HSE06@PBE run on 4H-SiC(10-10) slab, hydrogen-terminated film, 8.0 Å thick finished: calculated energy band gap = 3.77 eV; vs experiment: bulk SiC (4H, P63mc): band gap 3.2 eV (indirect)
HSE06 run on ZrS3, sheet finished: calculated energy band gap = 2.07 eV
HSE06@PBE run on ordered Mg0.5Zn0.5O [R-3m] finished: calculated energy band gap = 4.47 eV; vs experiment: Mg0.5Zn0.5O (alloy): band gap 4.5 eV (film, metastable solid solution)
HSE06@PBE run on Hf2SnS6, sheet finished: calculated energy band gap = 2.01 eV
AM05 run on ScVMnCo(110) slab [P4mm], 4.1 Å slab (remark: doubtful) finished: calculated energy band gap = 0.00 eV
HSE06 run on PbBrCl, sheet finished: calculated energy band gap = 3.82 eV
HSE06@PBE run on Pb3SSeTe(100) slab [I4mm], 8.7 Å slab finished: calculated energy band gap = 1.16 eV
r²SCANh run on InGaAl4N6 [Cm] finished: calculated energy band gap = 3.52 eV
PBEsol run on MgAg(10-10) slab [R-3m], 5.2 Å slab finished: calculated energy band gap = 0.00 eV; vs experiment: bulk MgAg (Pm-3m): band gap 0 eV (metallic, no gap)
LAK run on Mg5ZnO6, (100) film, about 13 Å thick finished: calculated energy band gap = 3.76 eV
HSE06@PBE run on SrPbLa4O8 [Amm2] finished: calculated energy band gap = 4.34 eV
B3LYP run on ordered SrZr0.5Ti0.5O3 [I4/m] finished: calculated energy band gap = 4.52 eV
r²SCAN+D3(BJ) run on Cd2PCl [P3m1], sheet, 2 layers finished: calculated energy band gap = 0.00 eV
LDA run on BiPO4(001) slab [Cmcm], 14.4 Å slab finished: calculated energy band gap = 3.73 eV; vs experiment: bulk BiPO4 (P21/c): band gap 4.49 eV (powder, diffuse reflectance)
HSE06+D3(BJ) run on Cs2LiGaF6 [P-3m1] finished: calculated energy band gap = 8.79 eV
PBE run on TiSiN2O [Cm] finished: calculated energy band gap = 2.05 eV